## intermetallic YScCdAg [P4mm]
PET-MAD-S 1.6 (machine-learned potential) results
formation energy: -0.3 eV/atom

## AuCd-type MoPt
MS-PBEl results
density of states within about 0.2 eV of the Fermi energy: 0.657 states/eV per atom
⟨vF⟩: 3.952 10⁵ m/s

## TaTi2SiC4 [P3m1], at 4.5 GPa
PBEsol results
minimum optical phonon frequency ω_min at the Γ point (imaginary modes negative): 91.14 cm⁻¹

## fluorite-type PtSn2, -1.2% (110) biaxial strain
SCAN results
calculated bandgap energy: 0.0 eV

## In4GaAl3As8 [P-4m2]
r2SCAN results
orientationally averaged effective hole mass (harmonic average): 0.147 m_0

## β-MoGe2 [I4/mmm], [100] axis strained uniaxially by -2.4%
r2SCAN results
minimum optical phonon frequency ω_min at the Γ point (imaginary modes negative): 191.8 cm⁻¹

## PTe [I4/mmm]
PET-OMat-S (machine-learned potential) results
volume: 26 Å³/atom

## Bi2SiO5 [Cmc21], -2% uniaxial strain along [100]
r2SCAN results
volume: 14 Å³/atom

## Sr6Sb2AsBr3 [C2/m]
LDA results
calculated bandgap energy: 0.9 eV

## intermetallic CaAg2 [Imma]
LDA results
volume: 21 Å³/atom
measured: volume = 23.05 Å³/atom (diffraction)

## Al2Ga4PAs5 [Pmm2]
HSE06 results
volume: 23 Å³/atom

## Na2LiTaS4 [P-42m]
PBEsol results
me*: 1.73 m_0